DFT results

CaSn2O5 (#15) was studied in PBEsol, where its calculated E_gap equals 1.6 eV. ScB3As4 (#115) was studied in HSE06, where its formation energy from the elements equals -0.1 eV/atom. InGaB2N4 (#38) (+1.2% uniaxial deformation along [010]) was studied in DD-RSH-CAM, where its calculated E_gap equals 3.5 eV. Pd2Cd5Cu (Cmmm) was studied in PBEsol, where its incompressibility equals 112 GPa. RbLi2SbBr6 (#148) was studied in mBEEF, where its volume equals 35 Å³ per atom. RbK2P (Fm-3m) was studied in BEEF-vdW, where its VRH shear modulus G equals 6.94 GPa, its E_Hill equals 17.88 GPa, its C11 equals 19.56 GPa, its C12 equals 11.31 GPa and its C44 equals 9.84 GPa. Within SCAN, LiIBr2 (P63/mmc) is found to have a calculated lowest direct bandgap of 0.922 eV. nickel orthosilicate spinel (ε_biax = -1.5% in the (111) plane) was studied in LDA+U, where its maximum local spin moment equals 1.754 μB. As measured, unstrained Ni2SiO4 (Pnma) has an ordered moment of 2.03 μB (for Ni, 2 K, neutron powder diffraction). Cs2SnCl4Br2 (I4/mmm) was studied in r2SCAN, where its formation energy from the elements equals -1.7 eV/atom. ZrNb2CN2 (Imm2) was studied in SOGGA, where its average DOS within approximately ±0.2 eV of the Fermi level equals 0.326 states/eV per atom. Within HSE06, Ta9SnPb2 (#12) is found to have a formation energy from the elements of 0.1 eV/atom. Cs2PbCl2I2 (I4/mmm) was studied in PBEsol, where its formation energy from the elements equals -1.5 eV/atom.